rhombohedral BaSrPdGa (space group R3m, no. 160) by MACE-MPA-0 (machine-learned potential) => shear modulus (VRH average) 7.29 GPa, Hill Young's modulus EH 18.97 GPa, elastic tensor component C11 37.42 GPa, elastic tensor component C12 19.56 GPa, elastic tensor component C13 6.12 GPa, elastic tensor component C33 19.17 GPa
hexagonal pentacopper silicide (space group P-62m, no. 189), neutral vacancy on the silicon sublattice, Si-rich case, periodic cell with 36 atoms by DFT-PBEsol => formation energy E_f 1.72 eV
monoclinic ordered Sr0.2Ca0.8S (space group C2/m, no. 12), (1 1 0) slab, film thickness 11.4 Å by WC => electron affinity χ 1.99 eV
gamma-GaSe (space group R3m), Bi substituting for Ga (site 1 of 2), 1 in 14 by DD-r2SCANH => calculated largest gap near EF 2.107 eV, calculated ε(lowest unoccupied) − ε(highest occupied) 2.107 eV [lab value: undoped GaSe (R3m): band gap 2.0 eV]
Cs4Ca4AsPSb2 (space group I4mm) by DFT-PBEsol => me* 0.23 m_e
tetragonal Fe4RhPd4 (space group I4/mmm, no. 139), (1 0 0) slab, film thickness 7.9 Å by BLYP => density of electronic states g(E) within roughly 0.2 eV on either side of the Fermi level 1.114 states/eV per atom, DOS spin polarization near EF -59.66 %, max. atomic spin moment ms 2.991 μB
monoclinic ordered CuGa0.75Al0.25O2 (space group P2/m, no. 10), cadmium-for-gallium substitution (site 2 of 3), 1 out of 6 by DFT-r2SCAN => cell spin magnetic moment 1 μB, max. atomic spin moment ms 0.122 μB
monoclinic silver metaborate (space group C2/c, no. 15), (0 0 1) slab, film thickness 11.4 Å by DFT-r2SCAN => calculated smallest valence-to-conduction band gap at the same k-point 2.192 eV
Mg2Zn3S5 (space group I-4m2), (100) surface, 5.8 Å film by GAM => ionization potential 5.92 eV
WAlO4 (space group C2/m), As substituting for O (site 3 of 3), 1 in 24 by DFT-HSE06 => substitution energy 9.75 eV
orthorhombic Zr3SiN (space group Cmcm, no. 63), (1 0 0) slab, film thickness 5.1 Å by DFT (LDA) (remark: doubtful: it includes the strain energy of another functional's geometry) => γ_surf 2.53 J/m²
monoclinic Ga6AlAs4Sb3 (space group Cm, no. 8), neutral vacancy on the arsenic sublattice (site 3 of 4), 42-atom supercell, elemental reference states by DFT-r2SCAN => formation energy E_f 3.57 eV
monoclinic TaWMo2N4 (space group C2, no. 5), neutral nitrogen self-interstitial, 24-atom supercell, elemental reference states by DFT-HSE06 (remark: doubtful: it includes the strain energy of another functional's geometry) => formation energy E_f 2.40 eV
Mg4SnSiO8 (space group C2/m) by optB88-vdW => calculated largest gap near EF 3.216 eV, calculated ε(lowest unoccupied) − ε(highest occupied) 3.216 eV
cubic YbCu4Cd (space group F-43m, no. 216), neutral vacancy on the cadmium sublattice, calculated in a cell of 24 atoms by DFT-HSE06 (remark: doubtful) => density of electronic states g(E) within roughly 0.4 eV on either side of the Fermi level 0.351 states/eV per atom
orthorhombic IrAsTe (space group Pmn21, no. 31), (1 0 0) slab, film thickness 9.8 Å by TM (remark: doubtful: it includes the strain energy of another functional's geometry) => γ_surf 1.55 J/m²